Simulation summary

compound & space group & case & measured & theory & result \\
\hline
KZnAs & P-6m2 & - & - & r²SCAN+rVV10 & elastic shear modulus 26 GPa; E 64 GPa \\
CaFLaO4 & No. 63 & - & - & HSE06 & frequency of the highest-intensity Raman-active mode at the HSE06 level 937 cm^-1; HSE06-calculated scattering efficiency S of the strongest Raman band above 50 cm⁻¹ 85.5 10⁻⁹ per cm and steradian; total Raman dS/dΩ (HSE06, non-LO modes with ω > 50 cm⁻¹) 227.5 10⁻⁹ per cm and steradian; HSE06 area fraction of the strongest peak in the Raman spectrum 38 %; HSE06 maximum zone-center phonon frequency without the non-analytical term correction 941 cm^-1 \\
ZnHfN2 & P3m1 & - & - & HSE06 & theoretical smallest direct band-gap energy E_g,dir 3.69 eV; bandgap calculated with spin–orbit coupling (SOC) 3.31 eV; calculated density 9.33 g/cm3; decomposition energy ΔE_d (compound minus competing phases) -45 meV/atom \\
BaSe2 (barium diselenide) & No. 64 & - & - & HSE06+D3 & magnetic moment 0.00 μB/atom \\
Li2PdH4 & Cmce & - & - & r²SCAN & ΔE_f -0.33 eV/atom \\
ordered In0.25Al0.75N & No. 186 & - & - & HSE06 & mean atomic volume 11.5 Å³ per atom \\
NaP3Sn3 & No. 26 & - & - & r²SCAN & elastic shear modulus 16 GPa; E 40 GPa \\
LiLuMg18S4Se16 & No. 156 & - & - & r²SCAN & ΔE_f -1.52 eV/atom \\
NO3PSi & No. 1 & - & - & r²SCAN & K_0 40 GPa \\
CHf2N4 & No. 164 & - & - & r²SCAN, without spin-orbit coupling, over all directions & electron effective mass m* 0.90 m_e \\
AgBi5Te2 & No. 160 & (11-20) facet & - & r²SCAN+rVV10 & E_surf 0.55 J/m^2 \\
MgNb2O8Tl4 & No. 162 & - & - & HSE06 & magnetic moment 0.00 μB/atom \\
AsIrRh & No. 216 & spin-orbit: if heavy & - & the bands' velocities (r²SCAN, with PBEsol's spin-orbit correction) & ħω_p (r2SCAN, incl. any SOC correction) 6.57 eV \\
CoPt & No. 141 & double counting: fixed, bands: r2scan, kelvin: 600 & - & r²SCAN+DMFT at 600 K with a fixed double counting & sensitivity of the electrical resistivity to a factor-of-ten decrease in the assumed scattering rate 25 %; electronic thermal conductivity κ_e in the paramagnetic state at 600 K from DMFT 37.6 W m⁻¹ K⁻¹ \\
C3NSc2Ta2 & No. 139 & - & - & r²SCAN & mean atomic volume 11.3 Å³ per atom \\
CaGa2 & No. 191 & - & - & PBEsol & elastic shear modulus 29 GPa; E 70 GPa \\
AlGeTc & No. 107 & - & - & r²SCAN & elastic shear modulus 150 GPa; E 356 GPa \\
Ba2HgO6Ta & No. 225 & - & - & r²SCAN+rVV10 & elastic shear modulus 32 GPa; E 89 GPa \\
Ba3NaO2 & No. 59 & - & - & r²SCAN & ΔE_f -1.80 eV/atom \\
CaMn2Nb3O9 & No. 158 & (0001) facet & - & r²SCAN & E_surf 0.93 J/m^2 \\
ordered Ga0.2Al0.8N & No. 160 & temperature: 300, grain: 20 & - & PBEsol & maximum directional κ_lat at T = 300 K from the phonon BTE with PBEsol force constants 162.46 W m⁻¹ K⁻¹; directionally averaged isotopically pure lattice thermal conductivity κ_lat at 300 K from the Boltzmann transport equation with the PBEsol functional 134.51 W m⁻¹ K⁻¹; 4ph share of the total scattering rate of heat-carrying phonons in a PBEsol phonon BTE calculation at 300 K 2.3 %; MFP above which phonons contribute half of κ_L at 300 K from the Boltzmann transport equation with PBEsol 130.9 nm; phonon thermal conductivity in the a direction at 300 K from the BTE with PBEsol force constants 162.46 W m⁻¹ K⁻¹; BTE-calculated LTC parallel to the b axis at 300 K using the PBEsol functional 162.46 W m⁻¹ K⁻¹ \\
V6Si2O13 & P-1 & temperature: 300 & - & r²SCAN+U & Γ_4ph/Γ_total of heat-carrying phonons at 300 K (r2SCAN+U, BTE) 4.5 %; MFP above which phonons contribute half of κ_L at 300 K from the Boltzmann transport equation with r²SCAN+U 87.4 nm \\
AlBrCl5GaH4SSe & No. 1 & - & - & HSE06 & theoretical smallest direct band-gap energy E_g,dir 5.27 eV \\
Ca2SnSiO4I2 & P-1 & - & - & r²SCAN+rVV10 & mean refractive index change per unit pressure 31.46 10⁻³ per GPa; maximum stress-optic constant C 23.39 per TPa; maximum acousto-optic figure of merit M_2 for longitudinal waves 51.95 10⁻¹⁵ s³/kg; max. Brillouin FOM (n⁷p²/ρv) 898 10⁻⁹ m² s/kg \\
Cu2MgGeO4 & C2/m & - & - & r²SCAN & calculated density 5.48 g/cm3; decomposition energy ΔE_d (compound minus competing phases) 25 meV/atom; energy of cohesion 4.73 eV/atom \\
AlAsMgSe & No. 160 & - & - & r²SCAN+rVV10 & magnetic moment 0.00 μB/atom \\
Cu2RbTaTe4 & No. 28 & temperature: 300, bands: hse06, carriers: electrons, doping: 19 & - & strained cells' levels (r²SCAN, without spin-orbit coupling) & electron DP constant 1.4 eV \\
Os3Sc2W & No. 194 & (10-10) facet & - & LDA & vacuum work function 4.13 eV \\
FeGe2LaO7 & No. 14 & temperature: 300 & - & Boltzmann equation in PET-OMat, on a structure that the potential relaxed and DFT didn't & Tr(κ_L)/3 at 300 K (BTE, ML interatomic potential) 3.72 W m⁻¹ K⁻¹; MLIP-BTE lattice thermal conductivity κ_L in the best-conducting direction at 300 K 4.56 W m⁻¹ K⁻¹; smallest principal value of the MLIP-based BTE lattice thermal conductivity tensor at 300 K 3.14 W m⁻¹ K⁻¹; ratio of maximum to minimum directional lattice thermal conductivity at 300 K from the Boltzmann transport equation with a machine learning interatomic potential 1.45; direction-averaged LTC in the isotopically pure limit at 300 K (MLP-based phonon BTE) 3.73 W m⁻¹ K⁻¹; average fractional linewidth Γ/ω at T = 300 K from the phonon BTE with an ML potential 1.90 % \\
C15 V2Zr & - & - & volume 17.23 Å³/atom (diffraction) & r²SCAN & mean atomic volume 17.0 Å³ per atom \\
Ta4W7O31 & Cm & - & - & HSE06 & theoretical E_g 2.73 eV \\
HfMgN2 & No. 156 & - & - & r²SCAN & mean atomic volume 12.4 Å³ per atom \\